SnSb4Te7 (P-3m1) | HSE06 | calculated energy band gap 0.41 eV
AcOsSi3 (I4mm) | r²SCAN | calculated energy band gap 0.00 eV
scandium carbodiimide (C2/m) | HSE06 | calculated energy band gap 3.99 eV
radium palladium fluoride (RaPdF6) (R-3) | r²SCAN | calculated energy band gap 2.67 eV
gallium chromium sulfide (Ga2CrS4) (C2/m) | HSE06 | calculated energy band gap 0.88 eV
SrGaH (R-3m) | r²SCAN | calculated energy band gap 0.00 eV
ZnBe3Te4 (I-42m) | HSE06 | calculated energy band gap 2.75 eV
cubic barium calcium tungstate | r²SCAN | calculated energy band gap 3.27 eV; vs experiment: Ba2CaWO6 (I4/m): band gap 3.6 eV (powder, diffuse reflectance)
Pt2Be3 intermetallic (I4/mmm) | r2SCAN+rVV10 | calculated energy band gap 0.00 eV
zirconium tin fluoride (ZrSn2F8) (C2) | HSE06 | calculated energy band gap 5.52 eV
cesium lead triiodide (Cmcm) | an optimally tuned hybrid with spin-orbit coupling | calculated energy band gap 2.85 eV
YNiBN (P4/nmm) | r²SCAN | calculated energy band gap 0.00 eV